How well do first-principles methods describe rutile-type RuO2?

Density
- calculated, r2SCAN+rVV10: 7.08 g/cm³
- calculated, GGA-PBEsol: 7.166 g/cm³
- calculated, r²SCAN: 7.064 g/cm³
- calculated, GGA-PBE: 6.918 g/cm³
- calculated, DFT-LDA: 7.339 g/cm³
- calculated, HSE: 7.06 g/cm³
- calculated, vdW-DF-cx: 7.11 g/cm³
- measured: 6.97 g/cm³ (tetragonal, relative density)
- measured: 7.2 g/cm³ (293 K)
- measured: 7.05 g/cm³
- measured: 7 g/cm³

Formation energy
- calculated, DFT-LDA: -1.507 eV/atom
- calculated, SevenNet-l3i5 (machine-learned potential): -0.989 eV/atom
- calculated, PBE0: -1.115 eV/atom
- calculated, r2SCAN+D3: -1.198 eV/atom
- calculated, HSEsol: -1.148 eV/atom
- calculated, r²SCAN: -1.193 eV/atom
- calculated, GGA-PBE: -1.025 eV/atom
- calculated, vdW-DF-C09: -1.281 eV/atom
- calculated, GGA-PBEsol: -1.116 eV/atom
- calculated, rev-vdW-DF2: -1.181 eV/atom
- calculated, HSE: -1.087 eV/atom
- calculated, SCAN: -1.244 eV/atom
- calculated, optB86b-vdW: -1.192 eV/atom
- calculated, revTPSS: -0.976 eV/atom
- measured: -72.8 kcal/mol, or -1.05 eV/atom (formation enthalpy, 298 K)
- measured: -305.1 kJ/mol, or -1.054 eV/atom (formation enthalpy, 298 K, Kubaschewski thermochemical tables)

Cohesive energy
- calculated, r2SCAN+rVV10: 5.37 eV/atom
- calculated, RPA, on the r2SCAN structure: 4.84 eV/atom
- calculated, the RPA on formation and cohesion (on r2SCAN's orbitals): 4.84 eV/atom
- calculated, GGA-PBE: 5.36 eV/atom
- calculated, r²SCAN: 5.19 eV/atom
- measured: 5.02 eV per atom (heats of formation)

Highest zone-center phonon (calculated without LO-TO splitting)
- calculated, HSE: 716.5 cm⁻¹
- calculated, GGA-PBEsol: 715.8 cm⁻¹
- calculated, PBE0: 796 cm⁻¹
- calculated, PET-MAD-S 1.6 (machine-learned potential): 697.9 cm⁻¹
- calculated, r²SCAN: 710.6 cm⁻¹
- calculated, rev-vdW-DF2: 701 cm⁻¹
- calculated, r2SCANh: 778 cm⁻¹
- calculated, r2SCAN+rVV10: 720 cm⁻¹
- calculated, SCAN: 721 cm⁻¹
- calculated, HSEsol: 810 cm⁻¹
- calculated, vdW-DF3-opt2: 705 cm⁻¹
- calculated, DFT-LDA: 740.3 cm⁻¹
- calculated, GGA-PBE: 679.4 cm⁻¹
- calculated, WC: 725.4 cm⁻¹
- measured: 715 cm⁻¹ (rutile, B2g, highest of Raman-active modes only, Raman scattering)

Plasma energy
- calculated, r2SCAN+D3(BJ): 3.466 eV
- calculated, DFT-LDA: 3.579 eV
- calculated, GGA-PBE: 3.466 eV
- calculated, r²SCAN: 3.433 eV
- calculated, GGA-PBEsol: 3.639 eV
- calculated, r2SCAN+D3(BJ)-ATM: 3.41 eV
- calculated, r2SCAN, from the optical spectrum: 2.82 eV
- measured: 5.22 eV (Drude term of Drude-Lorentz fit, bulk)